Simulation summary

Experimentally, RbZn2BO3Cl2 (R32) at ambient pressure has an optical gap of 6.25 eV (UV absorption edge).
Task: estimate the DFT (r2SCAN) result for RbZn2BO3Cl2 (space group R32, no. 155) (at 6 GPa).
Answer: calculated band gap 4.5 eV

Q: What does DFT (PBEsol) give for LaFeSi3 (space group I4mm, no. 107)?
A: The energy of formation is -0.7 eV per atom.

Q: What does DFT (r2SCAN) give for BaNiCu (space group P-6m2, no. 187)?
A: The resistivity at 300 K is 14 μΩ cm.

Task: estimate the DFT (r2SCAN) result for BaSrAg2SbAs (space group C2/m, no. 12).
Answer: volume 28 Å³ per atom

Q: What does HSEsol give for disilver carbonate (Ag2CO3) (space group P21/m, no. 11) (at 4 GPa)?
A: The calculated smallest direct gap is 2.613 eV.

Task: estimate the evGW0@r²SCAN result for orthorhombic BeSiN2 (space group Pna21) (-1.6% biaxial strain in the (001) plane) (remark: doubtful: the result may have an error that comes from the set-up or the analysis).
Answer: calculated smallest direct gap 6.958 eV

Task: estimate the DFT (r2SCAN) result for CsMg4PAs2 (space group P4/mmm, no. 123) (at 3 GPa).
Answer: calculated band gap 1.5 eV

Q: What does PET-OMat-S (machine-learned potential) give for MgCdGe2BiAs3 (space group P1, no. 1)?
A: The volume is 28 Å³ per atom.